Simulation summary

Ir2Pd [I4/mmm, tetragonal], Ag_Ir center, 1 in every 18 substituted; optB86b-vdW; D(E) averaged from about 0.4 eV below to about 0.4 eV above E_F 1.286 states/eV per atom
15R-ZnS [R3m]; HSE06+D4; calculated E_g 3.50 eV [measured: ZnS (zincblende, F-43m): band gap = 3.66 eV (300 K, direct)]
Ga3AlAs4 [Pm, monoclinic], Li_i^0 center, 32-atom host supercell; DFT-PBE; calculated largest eigenvalue gap in the neighborhood of the Fermi level 0.443 eV; calculated gap between the highest occupied and lowest unoccupied levels 0.000 eV [measured: Ga0.75Al0.25As (alloy, F-43m): band gap = 1.81 eV (film, 300 K, direct, reflectivity)]
Ru3IrO8 [R-3]; r2SCAN+SOC (remark: doubtful: the average over energy may be far from the value at the Fermi level itself, and can even change the other way); D(E) averaged from about 0.4 eV below to about 0.4 eV above E_F 0.473 states/eV per atom
Pb2SnSe3 [Immm], (100) surface, 4.3 Å film; RPBE; ionization energy 4.41 eV
chalcopyrite magnesium germanium diarsenide(110) slab, thickness t = 6.3 Å; DFT-PBEsol; calculated E_g 0.40 eV
zirconium(IV) selenide(100) slab [Pca21, orthorhombic], thickness t = 13.3 Å; rSCAN; ionization energy 4.28 eV [measured: ZrSe2 (P-3m1): ionisation energy = 6.12 eV (single crystal, (001) face, photoemission)]
zirconium(IV) oxide(010) slab [Pnma, orthorhombic], thickness t = 6.8 Å; DFT-PBE; ionization energy 5.72 eV
Co2PAs(010) slab [Pmn21, orthorhombic], thickness t = 5.2 Å; SevenNet-l3i5 (machine-learned potential); surface energy σ 1.57 J/m²
TaNbN2 [P-6m2, hexagonal]; TPSS; D(E) averaged from about 0.4 eV below to about 0.4 eV above E_F 0.193 states/eV per atom
TaSiC2 [P3m1], V substituting for Si (site 3 of 3), 1 in 9; DFT-PBEsol; unit-cell parameter a 3.237 Å; c 16.14 Å; doped-site bond distance d_avg, averaged over the 4 nearest neighbours 2.003 Å; volumetric strain based on volume per atom 0.301 %
Hf3S5Se [P3m1, trigonal], Hf_i^0 center, 36-atom host supercell; DFT (LDA); calculated gap between the highest occupied and lowest unoccupied levels 0.000 eV